Computed values

BiSeBr (No. 156) / an optimally tuned hybrid with spin-orbit coupling / theoretical E_g 1.08 eV [measured: BiSeBr (Pnma): band gap = 1.5 eV (experimental value quoted from Springer Materials)]
delafossite CuGaO2 (R-3m) / an optimally tuned hybrid with spin-orbit coupling / theoretical E_g 2.93 eV [measured: band gap = 2.55 eV (powder, optical absorption)]